First-principles data

Q: What does DFT-PBEsol give for NiPdSi2(100) (space group P21) (t_film = 9.0 Å)?
A: The density of states within about 0.2 eV of the Fermi level is 0.389 states/eV per atom.

Q: What does PBE+D3(BJ) give for iodine substituting for sulfur (next to 3 W) in ordered W0.5Mo0.5SSe (space group P3m1) (+1.5% biaxial strain in the (0001) plane, 1/8 doping)?
A: The calculated widest gap near the Fermi level is 0.529 eV and the calculated gap between filled and empty levels is 0.000 eV.
As measured, W0.5Mo0.5SSe (alloy, P63/mmc) has an optical gap of 1.74 eV (nanostructure, UV-Vis absorbance).